Calculated properties

With r²SCAN, we obtain for BSi2As (space group I-42d) (+0.5% biaxial strain in the (100) plane) (remark: without LO-TO splitting) a highest zone-center phonon of 748 cm-1.
With r²SCAN, we obtain for Fr2TlInI6 (space group Fm-3m) (on the lattice of Fr2TlInBr6) (remark: without LO-TO splitting) a highest zone-center phonon of 176 cm-1.
Calculations on Ba2Cu2Cd2S5 (space group C2/m) (+1% uniaxial strain along [001]) with PBEsol (remark: without LO-TO splitting) yield a highest zone-center phonon of 296 cm-1.
Calculations on Nb3Co (space group Fm-3m) with r²SCAN (remark: without LO-TO splitting) yield a highest zone-center phonon of 239 cm-1.
In experiments on unstrained NbAs (non-centrosymmetric body-centred tetragonal (NbAs type), I41md), the highest zone-centre phonon is 268.2 cm⁻¹ (single crystal, 300 K, polarized micro-Raman). Calculations on NbAs (space group I41md) (+1% biaxial strain in the (110) plane) with LDA (remark: without LO-TO splitting) yield a highest zone-center phonon of 277 cm-1.
With PET-OMat-S (machine-learned potential), we obtain for CdAl4As4Te (space group R3m) (remark: without LO-TO splitting) a highest zone-center phonon of 359 cm-1.
Calculations on RbSrCaO6I (space group R3) (at 2.5 GPa) with PBEsol (remark: without LO-TO splitting) yield a highest zone-center phonon of 718 cm-1.
Calculations on ordered Cd0.4Hg0.6Te (space group R3m) (-3% biaxial strain in the (0001) plane) with PBEsol (remark: without LO-TO splitting) yield a highest zone-center phonon of 159 cm-1.
With PET-MAD-S 1.6 (machine-learned potential), we obtain for HfPdGe (space group P63mc) (remark: without LO-TO splitting) a highest zone-center phonon of 234 cm-1.
Calculations on Tl2SnTe (space group I-42d) (on the lattice of In2SnTe) with r²SCAN (remark: without LO-TO splitting) yield a highest zone-center phonon of 176 cm-1.
With r²SCAN, we obtain for AuGaSe2 (space group P42/m) (+1% biaxial strain in the (110) plane) (remark: without LO-TO splitting) a highest zone-center phonon of 281 cm-1.
With HSE06, we obtain for ordered MgScMo0.5W0.5O4 (space group C2/m) (-1.5% uniaxial strain along [010]) (remark: not the ground state; without LO-TO splitting) a highest zone-center phonon of 660 cm-1.